Simulation summary

1. Mg2O6SiSn in R3: GGA-PBEsol effective mass of electrons 0.36 mₑ
2. KO3Cl phase II in R3m, (11-20) surface, 5.7 Å film: HSE06@PBE calculated lowest direct band-gap energy E_dir 7.132 eV; vs experiment: bulk KO3Cl (P21/m): band gap 8.0 eV (reflection and photoemission yield spectra)